Simulation summary

With r2SCAN, we obtain for NiCoSi2 (P4/mmm, tetragonal) (cell parameters taken from RuCoSi2) a density of states within about 0.2 eV of the Fermi level of 0.596 states/eV per atom and a mean Fermi velocity of 4.042 10⁵ m/s. With PBE, we obtain for LaYO3 (P3m1, trigonal) a static dielectric constant of 24.3. Experiment gives LaYO3 (Pnma) a static permittivity of 29 (film, La2O3 and Y2O3 combined 1:1). With PBEsol, we obtain for ZnGeCSe (I212121, orthorhombic) ((100)-plane biaxial strain: +1.5%) (remark: doubtful: the gap is so narrow that the bands may be crossed or inverted) a calculated band gap of 0.08 eV. With SevenNet-l3i5 (machine-learned potential), we obtain for TaWCN (Pmm2, orthorhombic) a volume of 10.7 Å³ per atom. With PBE, we obtain for corundum-type Rh2O3 ((0001)-plane biaxial strain: +1%) a volume of 10.9 Å³ per atom. With revPBE, we obtain for Ga7P4As3 (Cm, monoclinic) (remark: doubtful: it includes the strain energy of another functional's geometry) a formation energy of -0.36 eV per atom. With PBEsol, we obtain for Ga3AlP3Sb (Pmm2) (on the lattice of Ga3AlAs3Sb) a calculated smallest direct gap of 0.346 eV. Calculations on SrRuO3 (I4/mcm, tetragonal) ((001)-plane biaxial strain: +0.8%) with MACE-MPA-0 (machine-learned potential) yield an energy relative to the unstrained cell of 0.844 meV/atom and a mean in-plane stress, positive in tension of 1.340 GPa. With r2SCAN, we obtain for ZrCuSiAs-type LaMnAsO (under an applied pressure of 4 GPa) a hole mass (harmonic mean over directions) of 0.467 m_e and a largest spin moment on one atom of 3.815 μB. Experimentally, LaMnAsO (ZrCuSiAs type, P4/nmm) at ambient pressure has an ordered moment of 3.34 μB (for Mn, neutron scattering). With LAK, we obtain for BaLaSn2O6 (R32) (at 12 GPa) a calculated band gap of 0.00 eV. With PBEsol, we obtain for CdZn2O3 (Cm, monoclinic) ((001)-plane biaxial strain: +3.6%) a longest distance from O to its first shell of neighbours of 2.200 Å and a strain normal to the (001) plane of -3.367 %. Calculations on NbVO5 (Cm, monoclinic) (under +6.75% shear between [010] and [100]) with PBE (remark: doubtful) yield a hole mass (harmonic mean over directions) of 2.160 m_e. Calculations on HgSnSTe (P4/mmm, tetragonal) with LDA yield a volume of 25.2 Å³ per atom. Calculations on Ga3P2N (Cc) (-2.4% uniaxial strain along [010]) with PBE yield an energy relative to the unstrained cell of 5.182 meV/atom and a uniaxial stress, positive in tension of -3.982 GPa. Calculations on Hf2ZrTiO8 (P-42m) (+1.5% biaxial strain in the (001) plane) with PBEsol (remark: doubtful) yield an energy relative to the unstrained cell of 6.418 meV/atom. With PET-OMat-S (machine-learned potential), we obtain for RhCo (P-6m2, hexagonal) ((0001)-plane biaxial strain: +1%) a volume of 12.9 Å³ per atom. Calculations on baddeleyite-type HfO2 ((001)-plane biaxial strain: +0.75%) with PBE yield a mean in-plane stress, positive in tension of 2.976 GPa. Calculations on GeHfO3 (Pm-3m, cubic) with MS2 yield a calculated smallest direct gap of 1.922 eV. With PBE0@PBE, we obtain for MgGeO3 (R32) (on the lattice of MgSnO3) a calculated band gap of 4.02 eV. In experiments on unstrained MgGeO3 (Pbca), the optical gap is 5.68 eV (polycrystal, 295 K, diffuse reflectance). With r2SCAN, we obtain for high quartz (SiO2) (-1% uniaxial strain parallel to [11-20]) a lattice constant c of 5.573 Å, a density of 2.442 g/cm³, a mean distance to the nearest neighbour of 1.607 Å, a shortest distance from Si to its first shell of neighbours of 1.606 Å, a longest distance from Si to its first shell of neighbours of 1.608 Å and a mean transverse strain of 0.323 %. Measurements on unstrained SiO2 (β-quartz, P6222) find a = 4.999, c = 5.459 Å and a density of 2533 kg/m³ (high-temperature phase). Calculations on Sn4GeS3Te2 (R3m) (+1% biaxial strain in the (0001) plane) with HSE06 (remark: doubtful: the step to a band edge, which was taken from another method's bands, may not hold here) yield a calculated smallest direct gap of 0.262 eV. With rev-vdW-DF2, we obtain for Cr2Fe2C (P4/mmm, tetragonal) (+2% uniaxial strain parallel to [001]) (remark: doubtful: the average over energy may be far from the value at the Fermi level itself, and can even change the other way) a density of states within about 0.2 eV of the Fermi level of 0.911 states/eV per atom. Calculations on vysotskite (PdS) (P42/m, tetragonal) (under an applied pressure of 12 GPa) with r2SCAN yield a volume of 16.1 Å³ per atom. In experiments on PdS (P42/m) at ambient pressure, the volume is 17.08 Å³/atom (diffraction). With PBE, we obtain for YPtZn (I4mm, tetragonal) (under +1.5% shear between [001] and [100]) a density of states within about 0.2 eV of the Fermi level of 0.444 states/eV per atom, a mean Fermi velocity of 5.246 10⁵ m/s, an energy relative to the unstrained cell of 0.252 meV/atom and a shear stress of 0.386 GPa. With PBEsol, we obtain for CuIn4 (I4/mmm, tetragonal) a volume of 22.2 Å³ per atom. With r2SCAN, we obtain for Ba4InNbO8 (C2/m, monoclinic) ((100)-plane biaxial strain: +2%) a volume of 17.0 Å³ per atom. With rigid-ion Morse (force field), we obtain for AlSc3O6 (R3, rhombohedral) (+3% uniaxial strain parallel to [0001]) a volume of 11.0 Å³ per atom. Calculations on Cd2Zn2SeSTe2 (P3m1, trigonal) with GLLB-SC yield an electron effective mass of 0.13 electron masses. Calculations on K3NaFeCl6 (R-3m, rhombohedral) with SCAN (remark: doubtful: it includes the strain energy of another functional's geometry) yield a formation energy of -1.85 eV per atom. Calculations on Pd4AuAgSn4 (Pm) (+3% shear strain between [100] and [010]) with r2SCAN yield a mean distance to the nearest neighbour of 2.706 Å, a shortest distance from Sn to its first shell of neighbours of 2.631 Å and a longest distance from Sn to its first shell of neighbours of 3.074 Å. With GLLB-SC, we obtain for SnZnTe2 (R3m) a hole mass (harmonic mean over directions) of 0.314 m_e. Calculations on In3PSb2 (I-4m2) (+1.5% biaxial strain in the (001) plane, other dimensions held) with B3LYP yield a calculated smallest direct gap of 0.292 eV.